DFT results

Crystal & Space group & Functional & Volume [Å³ per atom] & observed \\
\hline
monoclinic NiCu$_3$ & C2/m, monoclinic & EAM (force field) & 11.6 & - \\
cubic ordered InAs$_{0.25}$P$_{0.75}$ & P-43m, cubic & PBEsol & 26.1 & - \\
Hf4PtCd & C2/m & PBEsol & 19.8 & - \\
gray tin (Sn) & - & SevenNet-l3i5 (machine-learned potential) & 36.8 & volume 34.19 Å³/atom (diffraction) \\